r2SCAN run on C54 RuAl2, -1% biaxial strain in the (001) plane finished: lattice parameter a = 4.660 Å, b = 7.900 Å, length of lattice vector c = 8.826 Å, density = 6.340 g/cc, ⟨d_NN⟩ = 2.573 Å, minimum first-shell distance around Ru = 2.573 Å [observed: RuAl2 (orthorhombic TiSi2 type, Fddd): a = 8.011, b = 4.716, c = 8.788 Å (ceramic, powder XRD, on the paper's own axes); unstrained RuAl2 (Fddd): density = 6.206 g/cm³ (X-ray)]
r2SCAN run on L12 PtNi3 in Pm-3m, cubic finished: density of states within about 0.2 eV of the Fermi energy = 1.249 states/eV per atom, average electron speed at the Fermi level = 2.936 10⁵ m/s, spin polarization near E_F = -75.04 %, maximum atom-resolved spin moment = 0.852 Bohr magnetons
HSE06 run on Cs2RbFeF6 in I4/m, tetragonal, spins alternating (001) planes finished: calculated VBM–CBM gap = 5.12 eV
MACE-MPA-0 (machine-learned potential) run on Zr2Ni4GaSb in P-3m1, trigonal finished: polycrystalline shear modulus in the Voigt-Reuss-Hill approximation = 72.10 GPa, aggregate Young's modulus Y (VRH) = 187.4 GPa, stiffness matrix element C11 = 257.2 GPa, stiffness matrix element C12 = 126.1 GPa, stiffness matrix element C13 = 95.83 GPa, stiffness matrix element C33 = 254.9 GPa
PET-MAD-S 1.6 (machine-learned potential) run on tungsten diarsenide in Cmc21, orthorhombic finished: bulk modulus B_0 = 150 GPa
EAM (force field) run on Fe3Co4Pt3 in P3m1, trigonal finished: mean atomic volume = 12.2 A^3/atom
HSE06 run on tricopper silicide in Fm-3m, cubic finished: calculated VBM–CBM gap = 0.00 eV
MACE-MPA-0 (machine-learned potential) run on CoNiAu2Sn8 in Pmmm, orthorhombic finished: mean atomic volume = 23.4 A^3/atom
vdW-DF2 run on Fe2CoPd in I4/mmm, tetragonal, on the lattice of Fe2CoNi finished: magnetic moment = 1.75 Bohr magnetons per atom
r2SCAN+SOC run on Sr2FeTaO6 in P4/mmm, tetragonal finished: magnetic moment = 0.47 Bohr magnetons per atom
MACE-MPA-0 (machine-learned potential) run on Sn4HgS5 in R-3m, rhombohedral (remark: without LO-TO splitting) finished: maximum zone-center phonon frequency (no LO-TO splitting) = 217 cm^-1
N12 run on Sr2Zn2As3 in C2/m, monoclinic, -1.2% biaxial strain in the (001) plane finished: strain energy E_s = 2.573 meV/atom, mean in-plane normal stress in the tension-positive convention = -1.341 GPa
PBEsol run on ScAg3As2O8 in C2/m, monoclinic, +2.4% biaxial strain in the (100) plane, other dimensions held (remark: doubtful) finished: hole effective mass m_h* harmonically averaged over directions = 3.231 m0
PBEsol run on AuVO3 in R-3, rhombohedral finished: wavenumber of the lowest-lying optical phonon at the Brillouin zone centre (negative if imaginary) = 57.91 cm^-1, photon energy at which the absorption coefficient reaches 10 μm⁻¹ = 1.230 eV, reflectance (589 nm) = 43.97 %, n(589 nm) = 3.619, extinction coefficient k at 589 nm = 2.122, n(193 nm) = 1.915
rev-vdW-DF2 run on TaW3Se8 in Pmm2, orthorhombic, +1.6% biaxial strain in the (010) plane finished: mean atomic volume = 21.4 A^3/atom
MACE-MPA-0 (machine-learned potential) run on L12 Fe3Ge, +1% uniaxial strain along [001] finished: strain energy E_s = 0.323 meV/atom, uniaxial stress σ (positive in tension) = 0.856 GPa